When calcium magnesium silicide (CaMgSi) (Pnma) is calculated with HSE06+D3, the ΔHf is -0.54 eV atom⁻¹.
When CdCl2-type NiI2 (R-3m) is calculated with rVV10 (remark: in its own antiferromagnetic order), the magnetic moment per atom is 0.00 μB per atom.
When Na2Be4(B2O5)(BO3)2 (P1) (on the r2SCAN structure) is calculated with B3LYP, the computed Eg is 7.17 eV.
When CsSc(SeO₃)₂ (Pnma) is calculated with r2SCAN+rVV10, the crystal cohesive energy is 4.69 eV atom⁻¹.
When matlockite-type BaClF (P4/nmm) is calculated with BLYP, the elastic stiffness c33 is 51.9 GPa, the elastic stiffness c44 is 16.7 GPa and the elastic stiffness c66 is 18.2 GPa. When it is measured, the C33 is 65.6 GPa (sound velocities), the C44 is 20.4 GPa (sound velocities) and the C66 is 23.8 GPa (sound velocities).
We ran r2SCAN+rVV10 on ErPdBi (F-43m) and found that its mean atomic volume is 24.0 Å³/atom.
When cesium yttrium mercury selenide (CsYHgSe₃) (Cmcm) is calculated with PBEsol, the ΔHf is -1.26 eV atom⁻¹.
When CeCoIn₅ intermetallic (P4/mmm) is calculated with r2SCAN+D3, the bulk elastic modulus is 70 GPa. In experiments on it, the bulk modulus is 78.2 GPa (tetragonal HoCoGa5 type, powder, 295 K, high-pressure x-ray diffraction).